First-principles data

rhombohedral InPSZn (R3m, rhombohedral); G0W0 with spin-orbit coupling; calculated band gap 1.82 eV
ilmenite-type GeMgO3; r2SCAN, at 300 K with vibrations; volume at 300 K with vibrations by r2SCAN 9.82 Å³ per atom [expt.: volume 9.67 Å³/atom (diffraction)]